Simulation summary

According to DFT (r2SCAN), CaAgBi [P6₃mc] has a B_0 of 50 GPa. At the hybrid DFT (HSE06) level, PbFCl-type strontium fluorobromide shows a calculated VBM–CBM gap of 6.39 eV. At the DFT (r2SCAN) level, Ti₃VCo₂B₄ [Cmmm] shows a net spin moment of 0.30 Bohr magnetons per atom. According to DFT (r2SCAN), cuprostibite (dicopper antimonide) has a formation enthalpy of 0.03 eV/atom. When Cu2Sb (P4/nmm) is measured, the formation enthalpy is -2.74 kcal/mol (298 K). According to DFT (r2SCAN), V₄Al [I4/mmm] has a formation enthalpy of -0.21 eV/atom. At the r²SCAN+rVV10 level, Cs2Nb3O5Cl7 [C2/c] shows a formation enthalpy of -2.40 eV/atom. At the DFT (r2SCAN) level, RbSbO₃ [R3̄] shows a calculated VBM–CBM gap of 3.45 eV. At the DFT (r2SCAN) level, GdZnSi [P-6m2] shows a formation enthalpy of -0.69 eV/atom. At the DFT (r2SCAN) level, Zr2WNi9 [P-4m2] shows a B_0 of 210 GPa. According to hybrid DFT (HSE06), PbV₃O₆(PO₄) [Pna2₁] has a calculated E_g (direct) of 2.62 eV and a density of 4.15 g cm⁻³. According to r²SCAN+rVV10, MgMn₂P₂ [P2₁/m] has a net spin moment of 0.00 Bohr magnetons per atom. At the hybrid DFT (HSE06) level, Ba₂TaIrSe₆ [Pnnm] shows a calculated VBM–CBM gap of 1.01 eV. According to DFT (r2SCAN), CsAuS [Cmcm] has a formation enthalpy of -0.91 eV/atom. According to DFT (r2SCAN), TiRhGe [Pnma] has a density of 8.20 g cm⁻³, an energy relative to the most stable decomposition products of 13 meV per atom, an atomisation energy per atom of 5.49 eV/atom and a total DOS at the Fermi energy of 0.79 per eV per atom. According to DFT (PBE), potassium sulphate [P3̄m1] has a formation enthalpy of -1.85 eV/atom. Measurements on K2SO4 (arcanite, orthorhombic, Pnma) find a formation enthalpy of -1433 kJ/mol, or -2.122 eV/atom (298 K). According to r²SCAN+U, with Eu²⁺ and U = 5 eV, europium orthosilicate [C222₁] has a r2SCAN+U band gap including 4f electrons of 2.05 eV. According to DFT (r2SCAN), silver pertechnetate [I4₁/amd] has a V/N of 15.4 Å³ per atom. Experiment gives AgTcO4 (I41/a) a volume of 13.84 Å³/atom (100 K, diffraction). At the DFT (r2SCAN) level, zinc disulfate [C2] shows a density of 2.70 g cm⁻³, an energy relative to the most stable decomposition products of 56 meV per atom and an atomisation energy per atom of 4.11 eV/atom. According to DFT (PBE), GdSn₃N₅ [Cmcm] has a B_0 of 159 GPa. According to a learned potential, which relaxed it where DFT didn't, MnAuF₆ [P1̄] has a volume from machine-learning force field relaxation without DFT refinement of 13.31 Å³ per atom, a formation energy after relaxation with a machine-learned potential only of -1.813 eV/atom and an E_hull (ML potential only, no DFT relaxation) of 21 meV per atom. According to DFT (r2SCAN), CsRbMgGe4 [F-43m] has a density of 3.99 g cm⁻³, an energy relative to the most stable decomposition products of 53 meV per atom and an atomisation energy per atom of 2.87 eV/atom. At the r²SCAN+U level, V₇O₈ [C2/m] shows a net spin moment of 0.00 Bohr magnetons per atom. At the DFT (PBE) level, MgZrN₂ [Fd3̄m] shows a net spin moment of 0.00 Bohr magnetons per atom. At the DFT (r2SCAN) level, K2O3(ClO4) [Cmcm] shows a V/N of 15.2 Å³ per atom. At the DFT (PBE) level, GdScN2 [R-3m] shows a density of 7.11 g cm⁻³, an energy relative to the most stable decomposition products of 73 meV per atom, an atomisation energy per atom of 6.25 eV/atom and a total DOS at the Fermi energy of 0.03 per eV per atom. According to hybrid DFT (HSE06), Cs₂MgCdBr₆ [Fm3̄m] has a calculated VBM–CBM gap of 2.86 eV. At the hybrid DFT (HSE06) level, TlAuThTe₃ [Cmcm] shows a calculated E_g (direct) of 1.54 eV. At the DFT (r2SCAN) level, CuCo₃Se₄ [I4̄2m] shows a formation enthalpy of -0.27 eV/atom. At the hybrid DFT (HSE06) level, RbNb₂MoRe₃Te₆ [Pm] shows a calculated E_g (direct) of 1.18 eV. According to DFT (PBE), BaBOF₃ [Cc] has a net spin moment of 0.00 Bohr magnetons per atom. According to r²SCAN+U, manganese monoxide [Pm3̄m] has a formation enthalpy of -1.47 eV/atom. In the lab, MnO (Fm-3m) shows a formation enthalpy of -385 kJ/mol (298 K). According to DFT (PBE), Ba₂La₂S₅ [C2/m] has a density of 3.97 g cm⁻³, an energy relative to the most stable decomposition products of 37 meV per atom and an atomisation energy per atom of 5.21 eV/atom.